DFT results

[vdW-DF3-opt2] IrSbS in Pca21: mass density = 10.24 g/cm^3, energy relative to competing phases = -96 meV atom⁻¹; vs measured: IrSbS (tolovkite, P213): density 10.5 g/cm³ (calculated from X-ray cell)
[r2SCAN] KUOsO6 in No. 216: enthalpy of formation = -2.2 eV per atom
[r²SCAN+U] Co3SCl4 in No. 24: mass density = 2.54 g/cm^3
[HSE06] rhombohedral cesium triiodogermanate: calculated band-gap energy = 1.0 eV; vs measured: band gap 1.6 eV
[r²SCAN+U+V] MgMnCl4 in No. 43, element: Mn: mean r2SCAN linear-response U = 4.49 eV, average metal–ligand intersite Hubbard V from linear response (r2SCAN) = 0.08 eV
[PBE] NbNi3B4 in No. 176: enthalpy of formation = -0.4 eV per atom
[PBE] NiSi2 (nickel disilicide) in No. 225: calculated band-gap energy = 0.0 eV
[r²SCAN+rVV10] NaMnBi in No. 129: calculated E_g^dir = 0.88 eV
[PBE] MgFe2P2 in I4/mmm: average volume per atom = 13 Å3/atom
[PBE] LiMnCoSb in No. 216: mass density = 7.26 g/cm^3, energy relative to competing phases = 119 meV atom⁻¹, cohesive energy = 3.45 eV per atom, D(E_F) = 0.28 per eV per atom
[r2SCAN] Cs2RbPbF6 in No. 225: enthalpy of formation = -2.7 eV per atom
[r²SCAN+rVV10] Ag2ZrSe3 in C2/m: mass density = 6.80 g/cm^3, energy relative to competing phases = 81 meV atom⁻¹, cohesive energy = 4.17 eV per atom
[r2SCAN] ZrOsInGa4 in No. 123: net spin moment = 0.0 μB/atom
[r²SCAN+D4] N2H8S2O5 in No. 1, spin-restricted: average volume per atom = 10 Å3/atom; vs measured: N2H8S2O5 (Pnma): volume 9.61 Å³/atom (diffraction)
[PBE] Re2MnB2 in No. 127: mass density = 14.54 g/cm^3, energy relative to competing phases = 105 meV atom⁻¹, cohesive energy = 6.66 eV per atom, D(E_F) = 0.48 per eV per atom
[r2SCAN] Rb2MgW2O8 in No. 12: mass density = 4.78 g/cm^3, cohesive energy = 5.68 eV per atom